Q: What does rVV10 give for AsGaO2S (#99)?
A: The energy of formation is -1.08 eV/atom.

Q: What does SCAN+rVV10 give for In7P2As2Sb3 (#119)?
A: The energy of formation is -0.20 eV/atom.

Task: estimate the AM05 result for Cs3AgAuI (I4/mmm).
Answer: mean electron mass 0.32 m_e

Task: estimate the r2SCAN result for PbZnCd2Se2Te2 (Cm).
Answer: mean electronic relative permittivity 8.188 and long-wavelength refractive index (mean over directions) 2.861

Task: estimate the PBEsol result for AlN (P42/mnm) (remark: without LO-TO splitting).
Answer: top optical phonon 806 cm-1
Measurements on AlN (F-43m) find a highest zone-centre phonon of 646 cm⁻¹ (film, infrared spectroscopic ellipsometry).

Task: estimate the PET-MAD-S 1.6 (machine-learned potential) result for ZnTiGa2 (P4/mmm) (on the lattice of MgTiGa2).
Answer: lowest optical phonon at the zone centre (negative if imaginary) 114.7 cm⁻¹

Q: What does r2SCAN give for Cu3Ga (#225)?
A: The density of states within about 0.2 eV of the Fermi level is 0.257 states/eV per atom and the mean Fermi velocity is 12.21 10⁵ m/s.

Task: estimate the SevenNet-l3i5 (machine-learned potential) result for YTiZr (#156).
Answer: volume 24.4 Å³/atom